{"compound": "In4GeS4", "space_group": "Pa-3", "method": "r²SCAN", "volume [A^3/atom]": 25.9, "observed": "volume 24.75 Å³/atom (diffraction)"}
{"compound": "Sc6GeSe5", "space_group": "C2/m", "method": "r2SCAN+rVV10", "volume [A^3/atom]": 20.3}
{"compound": "RhCuAl2", "space_group": "Fm-3m", "method": "r²SCAN", "volume [A^3/atom]": 13.2}
{"compound": "LuBiTe₃", "space_group": "R3̄m", "method": "r2SCAN+rVV10", "volume [A^3/atom]": 34.1}
{"compound": "V₂PdC", "space_group": "P6₃/mmc", "method": "r²SCAN", "volume [A^3/atom]": 11.7}
{"compound": "HfSnO₄", "space_group": "P2/c", "method": "r²SCAN", "volume [A^3/atom]": 12.1}
{"compound": "Hg2GeSiP4", "space_group": "I-4", "method": "r²SCAN", "volume [A^3/atom]": 21.8}
{"compound": "ThCo₂Ge₂", "space_group": "I4/mmm", "method": "r²SCAN", "volume [A^3/atom]": 16.7}